First-principles data

Measurements on LaPO4 (P21/c) find a formation enthalpy of -1994 kJ/mol, or -3.445 eV/atom (powder, 298 K, oxide melt solution calorimetry). Within rVV10, monoclinic LaPO4 is found to have a ΔH_f of -3.2 eV/atom. LaIr2 (Fd-3m) was studied in revTPSS, where its ΔH_f equals -0.6 eV/atom. Within LAK, cubic GaMo4S8 (F-43m) is found to have a ΔH_f of -0.9 eV/atom. tetragonal LiLuF4 (I4_1/a) was studied in SCAN, where its ΔH_f equals -4.0 eV/atom. Within LAK, RbFeMo2O8 (P-3m1) is found to have a ΔH_f of -2.2 eV/atom. cubic PrB6 (Pm-3m) was studied in optB86b-vdW, where its ΔH_f equals -0.5 eV/atom. Within r²SCAN, FeGe2 (I4/mcm) is found to have a ΔH_f of 0.1 eV/atom. Within PBE0, orthorhombic ZrGeTe4 (Cmc2_1) is found to have a ΔH_f of -0.6 eV/atom. Within PBEsol, tetragonal HgIn2Se4 (I-4) is found to have a ΔH_f of -0.4 eV/atom. 1T-HfTe2 (P-3m1) was studied in PBE0, where its ΔH_f equals -1.0 eV/atom. In the lab, UO3 (P21) shows a formation enthalpy of -1220 kJ/mol (β). Within vdW-DF-cx, beta-UO3 (P2_1) is found to have a ΔH_f of -3.0 eV/atom. As measured, KBr (Fm-3m) has a formation enthalpy of -393.8 kJ/mol (B1, 298.15 K). rock-salt KBr (Fm-3m) was studied in PBE, where its ΔH_f equals -1.8 eV/atom. Within r2SCAN+rVV10, cubic Eu3Fe5O12 (Ia-3d) is found to have a ΔH_f of -2.4 eV/atom. When SrS (Fm-3m) is measured, the formation enthalpy is -473 kJ/mol (298 K). rock-salt SrS (Fm-3m) was studied in LDA, where its ΔH_f equals -2.3 eV/atom. K4Si23 (Pm-3n) was studied in revPBE+D3, where its ΔH_f equals -0.1 eV/atom. Measurements on NaBr (Fm-3m) find a formation enthalpy of -86 kcal/mol (298 K). rock-salt NaBr (Fm-3m) was studied in BEEF-vdW, where its ΔH_f equals -1.6 eV/atom.